Sr₂SnNbO₆ (P4/mmm, no. 123) (external pressure of 9 GPa) was studied in optB88-vdW, where its theoretical band gap equals 0.00 eV.

Within RPBE, ReNiBi (F4̄3m, no. 216) is found to have a theoretical band gap of 0.00 eV.

A two-dimensional crystal of MnFeP₂Te₆ was studied in DFT-HSE06, where its theoretical band gap equals 0.00 eV.

Within DFT-PBE, Bi (elemental bismuth) (Pmma, no. 51) is found to have a theoretical band gap of 0.00 eV. As measured, Bi (phase not stated) has a band gap of 0.8 eV (monolayer, planar honeycomb bonded to SiC(0001), topologically nontrivial gap).

Within DFT-HSE06, CdHgSTe (R3m, no. 160) (ε_biax = -3% in the (0001) plane) is found to have a theoretical band gap of 0.00 eV.

ordered Ge₀.₂₅Si₀.₇₅O₂ (C2, no. 5) (ε_biax = -1.6% in the (100) plane) was studied in DFT-PBEsol, where its theoretical band gap equals 4.77 eV.

Within GW (G₀W₀@PBE), SnMoS4 (P-6m2) (+4.5% uniaxial strain along [0001], other dimensions held) is found to have a theoretical band gap of 0.52 eV.

Within rev-vdW-DF2, LiSbO₃ (lithium metaantimonate) (R3̄, no. 148) is found to have a theoretical band gap of 2.79 eV.

MgZn₂O₃ (P3m1, no. 156) was studied in DFT-r2SCAN, where its theoretical band gap equals 1.79 eV. Measurements on MgZn2O3 (alloy, P63mc) find a band gap of 3.99 eV (film, optical transmission).

Within RPBE, TaMoC₂ (R3̄m, no. 166) is found to have a theoretical band gap of 0.00 eV.

MgCd4ZnTe6 (Cm) (+1% biaxial strain in the (001) plane) was studied in DFT-r2SCAN, where its theoretical band gap equals 1.40 eV.

Within DFT-HSE06, Zn₂ScAl₃O₈ (R3̄m, no. 166) is found to have a theoretical band gap of 5.44 eV.

Within vdW-DF-C09, RhNi₂Cu₂ (I4/mmm, no. 139) is found to have a theoretical band gap of 0.00 eV.

Within GW (G₀W₀@PBE), ordered K₀.₅Li₀.₅Se (P6₃/mmc, no. 194) is found to have a theoretical band gap of 1.47 eV.

Within PBE+D3(BJ), WSTe (P63mc) is found to have a theoretical band gap of 0.50 eV.

Within rVV10, Pt4S3Se3Te2 (P3m1) is found to have a theoretical band gap of 0.00 eV.